Within r2SCAN meta-GGA, CaSc3SbTe4 in P2_1/m is found to have a calculated band gap of 0.13 eV.
SrSbF5 in Pbcm was studied in r2SCAN meta-GGA, where its density equals 4.67 g/cm³, its energy above competing phases equals -32 meV/atom and its cohesive energy equals 4.52 eV/atom.
In the lab, Ba2NiMoO6 (Fm-3m) shows an ordered moment of 2.04 μB (for Ni, neutron powder diffraction). Within r2SCAN meta-GGA, double perovskite Ba2NiMoO6 is found to have a largest atomic moment of 1.66 μB, a magnetisation of 0.00 T and a lead of parallel spins over the best other order of -27 meV per magnetic atom.
Cs4CaCdSe4 in Pban was studied in r2SCAN+rVV10, where its net moment equals 0.00 μB/atom.
Within r2SCAN+U, La2MnTcO6 in R-3 is found to have a density of 6.76 g/cm³ and an energy above competing phases of -22 meV/atom.
GaIrO4 in I4_1md was studied in r2SCAN meta-GGA, where its net moment equals 0.00 μB/atom.
Within r2SCAN+D4, La2CCl2 in P-3m1 is found to have a calculated band gap of 0.68 eV.
Within r2SCAN meta-GGA, GdNi2B2C in I4/mmm is found to have a shear modulus of 80.1 GPa and a Young's modulus of 211 GPa.
Within r2SCAN with spin-orbit coupling, CsLiIn in I-42m is found to have a Rashba coefficient of the conduction edge in r2SCAN of 0.18 eV Å, a share of the conduction edge's spins on one axis in r2SCAN of 52 %, an overall share of the conduction edge's spins on one axis in r2SCAN of 50 % and a valley splitting of the valence edge in r2SCAN of 0.000 meV.
Ni6V2O11 in R-3 was studied in r2SCAN+U, where its volume equals 11.8 Å³/atom.
Li2CrN2 in Ibam was studied in r2SCAN meta-GGA, where its volume equals 10.3 Å³/atom.
Within r2SCAN+rVV10, U2Ir5PdB2 in P4/mmm is found to have a largest atomic moment of 2.31 μB, a magnetisation of 0.33 T, a size of the spin polarisation at Fermi level of 60 % and a lead of parallel spins over the best other order of 16 meV per magnetic atom.
AlAcSnBr8 in I-4 was studied in optB86b-vdW, where its density equals 4.64 g/cm³ and its energy above competing phases equals 96 meV/atom.
Cs5Fe2P4 in C2 was studied in r2SCAN meta-GGA, where its calculated band gap equals 0.18 eV.
Cs3BaMg2Bi3 in Pmmn was studied in r2SCAN+rVV10, where its volume equals 42.9 Å³/atom.
Within r2SCAN meta-GGA, Ca2CrRuO6 in P2_1/c is found to have a density of 4.98 g/cm³, an energy above competing phases of 32 meV/atom, a cohesive energy of 5.50 eV/atom and a states at Fermi level of 0.27 per eV per atom.
AgFeTiS4 in Imma was studied in r2SCAN meta-GGA, where its largest atomic moment equals 3.68 μB, its magnetisation equals 0.00 T and its lead of parallel spins over the best other order equals -104 meV per magnetic atom.
CuMn2S3 in Cc was studied in r2SCAN meta-GGA (remark: the magnetic order is undecided), where its net moment equals 0.00 μB/atom.
Within r2SCAN meta-GGA, NaFe(CN)3 in R3c (no spin) is found to have an energy of formation of -0.07 eV/atom.
Within r2SCAN meta-GGA, NbIBr2Cl in P-1 is found to have a volume of 32.6 Å³/atom.
KZnH3 in Pm-3m was studied in r2SCAN meta-GGA, where its net moment equals 0.00 μB/atom.
Experiment gives AgTaS3 (phase not stated) a density of 6.82 g/cm³ (orthorhombic, layered). AgTaS3 in Cmcm was studied in rev-vdW-DF2, where its density equals 6.92 g/cm³, its energy above competing phases equals -24 meV/atom and its states at Fermi level equals 0.03 per eV per atom.
CsAlF3 in Fm-3m was studied in r2SCAN meta-GGA, where its energy of formation equals -3.02 eV/atom.
KZn2P2 in I4/mmm was studied in r2SCAN meta-GGA, where its density equals 3.60 g/cm³ and its states at Fermi level equals 0.38 per eV per atom.